Calculated properties

Crystal	Space group	experiment	Functional	Remark	Formation energy per atom [eV atom⁻¹]
La5As2P2Sb	C2/m	-	DFT-r2SCAN	doubtful: it includes the strain energy of another functional's geometry	-1.75
Y6AsN2S2	C2/m	-	DFT-PBEsol	-	-1.70
Cu2SiS3	Imm2	-	DFT-r2SCAN	-	-0.56
MgLa2Zn4Si3	P-4m2	-	vdW-DF2	doubtful: it includes the strain energy of another functional's geometry	-0.29
Mg2Au3Ag4	C2/m	-	DFT-PBEsol	-	-0.29
WO3	P4/nmm	WO3 (P21/c): formation enthalpy -842.9 kJ/mol	DFT (LDA)	-	-2.53
ordered Ta0.375Nb0.625Co	Cm	-	vdW-DF2	doubtful: it includes the strain energy of another functional's geometry	-0.17
Pt4AgCu5	P4/mmm	-	DFT (LDA)	doubtful: it includes the strain energy of another functional's geometry	-0.05